First-principles data

Calculations on strontium calcium sulfide (SrCa$_{3}$S$_{4}$) (No. 65) with HSE06 yield an a-axis lattice constant of 8.191 Å, a lattice constant b of 11.58 Å, a c lattice constant of 4.094 Å, a crystallographic density D$_{x}$ of 2.874 g/cc and a mean distance to the closest neighbouring atom of 2.870 Å. Calculations on yttrium bismuth antimonide (Y$_{4}$BiSb$_{3}$) (No. 65) (at 4 GPa) with r²SCAN yield an a-axis lattice constant of 8.660 Å, a lattice constant b of 12.24 Å, a c lattice constant of 4.324 Å, a crystallographic density D$_{x}$ of 6.737 g/cc, a mean distance to the closest neighbouring atom of 3.050 Å and a smallest first-neighbour distance of antimony of 3.040 Å. Calculations on W$_{2}$Si$_{3}$C$_{5}$ (No. 44) (-1.5% uniaxial strain along [010]) with r²SCAN yield an a-axis lattice constant of 3.165 Å, a lattice constant b of 15.26 Å, a c lattice constant of 4.743 Å, a crystallographic density D$_{x}$ of 7.425 g/cc, a mean distance to the closest neighbouring atom of 1.921 Å and a smallest first-neighbour distance of carbon of 1.891 Å. With r²SCAN, we obtain for BaAl2NbO6 (I-42m) (at 6 GPa) an a-axis lattice constant of 5.181 Å, a c lattice constant of 7.649 Å, a crystallographic density D$_{x}$ of 6.149 g/cc, a mean distance to the closest neighbouring atom of 2.001 Å, a smallest first-neighbour distance of oxygen of 1.912 Å and a longest O–neighbour distance in the first coordination sphere of 2.085 Å. With r²SCAN, we obtain for barium palladium sulfide (BaPdS$_{3}$) (No. 194) an a-axis lattice constant of 6.681 Å, a c lattice constant of 6.025 Å, a crystallographic density D$_{x}$ of 4.847 g/cc and a mean distance to the closest neighbouring atom of 2.588 Å. Calculations on ScNiGa5 (P4/mmm) with PBEsol yield an a-axis lattice constant of 4.119 Å, a c lattice constant of 6.495 Å, a crystallographic density D$_{x}$ of 6.815 g/cc and a mean distance to the closest neighbouring atom of 2.551 Å. With r²SCAN, we obtain for monoclinic ZrO$_{2}$ (No. 14) (-4.5% uniaxial strain along [001]) an a-axis lattice constant of 5.146 Å, a lattice constant b of 5.301 Å, a c lattice constant of 5.093 Å, a crystallographic density D$_{x}$ of 5.952 g/cc, a mean distance to the closest neighbouring atom of 2.082 Å and a smallest first-neighbour distance of oxygen of 2.052 Å. As measured, ZrO2 (P21/c) has a = 5.151, b = 5.212, c = 5.317 Å (high-resolution neutron powder diffraction, on the paper's own axes). As measured, unstrained ZrO2 (α, P21/c) has a density of 5.68 g/cm³. Calculations on ytterbium copper germanide (YbCuGe) (No. 194) with PBEsol yield an a-axis lattice constant of 4.265 Å, a c lattice constant of 6.701 Å, a crystallographic density D$_{x}$ of 9.730 g/cc and a mean distance to the closest neighbouring atom of 2.634 Å. In the lab, YbCuGe (hexagonal) shows a density of 9.49 g/cm³ (298 K). Calculations on Ir2CoNiAl4 (P4mm) with r²SCAN yield an a-axis lattice constant of 2.937 Å, a c lattice constant of 11.65 Å, a crystallographic density D$_{x}$ of 10.07 g/cc and a mean distance to the closest neighbouring atom of 2.517 Å. Calculations on strontium lead oxide (Sr$_{4}$PbO$_{5}$) (No. 79) with PBEsol yield an a-axis lattice constant of 8.108 Å, a c lattice constant of 5.180 Å, a crystallographic density D$_{x}$ of 6.219 g/cc and a mean distance to the closest neighbouring atom of 2.456 Å. With PBEsol, we obtain for mercury zinc telluride (Hg$_{3}$ZnTe$_{4}$) (No. 38) an a-axis lattice constant of 4.525 Å, a lattice constant b of 9.074 Å, a c lattice constant of 12.81 Å, a crystallographic density D$_{x}$ of 7.433 g/cc and a mean distance to the closest neighbouring atom of 2.732 Å. With r2SCAN+D3(BJ), we obtain for C12H16Cl2AuN4O2 (P-1) (under biaxial strain of +1.6% in the (001) plane) an a-axis lattice constant of 3.858 Å, a lattice constant b of 8.044 Å, a c lattice constant of 12.31 Å, a crystallographic density D$_{x}$ of 2.270 g/cc, a mean distance to the closest neighbouring atom of 1.243 Å and a smallest first-neighbour distance of chlorine of 2.519 Å. With PBEsol, we obtain for intermetallic Mn$_{3}$Ni$_{2}$ (No. 123) (remark: doubtful) an a-axis lattice constant of 2.755 Å, a c lattice constant of 15.28 Å, a crystallographic density D$_{x}$ of 8.082 g/cc and a mean distance to the closest neighbouring atom of 2.470 Å. With r²SCAN, we obtain for intermetallic Zr$_{4}$Ru$_{2}$NiGa (No. 166) (+0.8% uniaxial strain along [0001]) an a-axis lattice constant of 4.616 Å, a c lattice constant of 22.86 Å, a crystallographic density D$_{x}$ of 8.213 g/cc, a mean distance to the closest neighbouring atom of 2.790 Å, a smallest first-neighbour distance of gallium of 2.864 Å and a longest Ga–neighbour distance in the first coordination sphere of 3.266 Å. With HSE06+D3, we obtain for C6H6N2O4S (Cc) an a-axis lattice constant of 7.349 Å, a lattice constant b of 14.45 Å, a c lattice constant of 7.269 Å, a crystallographic density D$_{x}$ of 1.744 g/cc, a mean distance to the closest neighbouring atom of 1.179 Å and a conventional-cell β of 93.61 deg. Calculations on calcium manganese arsenide (CaMnAs) (No. 129) (at 4.5 GPa) with PBEsol yield an a-axis lattice constant of 3.834 Å, a c lattice constant of 7.092 Å, a crystallographic density D$_{x}$ of 5.414 g/cc, a mean distance to the closest neighbouring atom of 2.570 Å and a mean Ca-site bond distance (CN = 8) of 2.964 Å. With r2SCAN+D3(BJ), we obtain for V$_{2}$SnS$_{5}$Te (No. 156) (+1% biaxial strain in the (0001) plane) an a-axis lattice constant of 3.438 Å, a c lattice constant of 18.07 Å, a crystallographic density D$_{x}$ of 4.563 g/cc, a mean distance to the closest neighbouring atom of 2.493 Å, a smallest first-neighbour distance of vanadium of 2.359 Å and a longest V–neighbour distance in the first coordination sphere of 2.439 Å. Calculations on copper gallium oxide (CuGaO$_{2}$) (No. 33) (-1.6% biaxial strain in the (010) plane) with HSE06 yield an a-axis lattice constant of 5.337 Å, a lattice constant b of 6.706 Å, a c lattice constant of 5.284 Å, a crystallographic density D$_{x}$ of 5.805 g/cc, a mean distance to the closest neighbouring atom of 1.889 Å and a smallest first-neighbour distance of copper of 2.034 Å. Experimentally, CuGaO2 (Pna21) has a = 5.46, b = 6.61, c = 5.274 Å (293 K, synchrotron powder X-ray diffraction, on the paper's own axes). Experimentally, unstrained CuGaO2 (R-3m) has a density of 6.034 g/cm³ (X-ray). With r²SCAN, we obtain for Nb5MoSn2 (P-4m2) (-2% biaxial strain in the (001) plane) an a-axis lattice constant of 5.151 Å, a c lattice constant of 5.354 Å, a crystallographic density D$_{x}$ of 9.327 g/cc, a mean distance to the closest neighbouring atom of 2.652 Å, a smallest first-neighbour distance of niobium of 2.519 Å and a longest Nb–neighbour distance in the first coordination sphere of 3.275 Å. Calculations on Ta5Ru (C2/m) (-1% biaxial strain in the (001) plane) with r²SCAN yield an a-axis lattice constant of 10.23 Å, a lattice constant b of 3.215 Å, a c lattice constant of 6.558 Å, a crystallographic density D$_{x}$ of 16.36 g/cc, a mean distance to the closest neighbouring atom of 2.774 Å and a smallest first-neighbour distance of tantalum of 2.763 Å. With r²SCAN, we obtain for lutetium molybdenum carbide (Lu$_{2}$Mo$_{2}$C$_{3}$) (No. 12) (-0.75% biaxial strain in the (001) plane) an a-axis lattice constant of 11.14 Å, a lattice constant b of 3.310 Å, a c lattice constant of 5.614 Å, a crystallographic density D$_{x}$ of 9.812 g/cc, a mean distance to the closest neighbouring atom of 2.134 Å and a smallest first-neighbour distance of lutetium of 2.348 Å. Calculations on Zr4GaCdC2 (P-6m2) with r²SCAN yield an a-axis lattice constant of 3.333 Å, a c lattice constant of 14.72 Å, a crystallographic density D$_{x}$ of 6.695 g/cc and a mean distance to the closest neighbouring atom of 2.498 Å. Calculations on manganese palladium nitride (Mn$_{7}$PdN$_{2}$) (No. 123) with PBEsol (remark: not the ground state; doubtful) yield an a-axis lattice constant of 3.711 Å, a c lattice constant of 7.712 Å, a crystallographic density D$_{x}$ of 8.113 g/cc and a mean distance to the closest neighbouring atom of 2.022 Å. With r²SCAN, we obtain for VInO$_{4}$-V an a-axis lattice constant of 4.745 Å, a lattice constant b of 5.635 Å, a c lattice constant of 4.953 Å, a crystallographic density D$_{x}$ of 5.766 g/cc, a mean distance to the closest neighbouring atom of 1.839 Å and a conventional-cell β of 92.22 deg. Experiment gives VInO4 (phase not stated) a density of 4.61 g/cm³ (crystalline phase).